Simulation summary

Within GGA-PBEsol, tetragonal Zr2Pt2GaSb [I-42d] (+1.6% uniaxial strain along [110]) (remark: without LO-TO splitting) is found to have a top optical phonon of 232 cm-1.

Within GGA-PBEsol, orthorhombic Sc3InN4 [Pmmm] (-1.2% biaxial strain in the (010) plane) (remark: without LO-TO splitting) is found to have a top optical phonon of 622 cm-1.

Within r²SCAN, Pt3CuAl2 [P3m1] (remark: without LO-TO splitting) is found to have a top optical phonon of 404 cm-1.

Measurements on unstrained SiO2 (P42/mnm) find a highest zone-centre phonon of 966.2 cm⁻¹ (Raman). orthorhombic tridymite (SiO2) [C2221] (-1% uniaxial strain along [001]) was studied in GGA-PBEsol (remark: without LO-TO splitting), where its top optical phonon equals 1236 cm-1.

Pt2Te2ClF3 [P1] was studied in rVV10 (remark: without LO-TO splitting), where its top optical phonon equals 366 cm-1.

orthorhombic Ru3WO8 [Immm] was studied in r²SCAN (remark: without LO-TO splitting), where its top optical phonon equals 790 cm-1.

rhombohedral Ta4W [R-3m] (-3% uniaxial strain along [11-20]) was studied in MACE-MPA-0 (machine-learned potential) (remark: without LO-TO splitting), where its top optical phonon equals 160 cm-1.

Experiment gives unstrained AlAs (zinc blende, F-43m) a highest zone-centre phonon of 363 cm⁻¹ (Raman). NiAs-type AlAs [P63/mmc] (-2.4% biaxial strain in the (0001) plane) was studied in HSE (remark: without LO-TO splitting), where its top optical phonon equals 382 cm-1.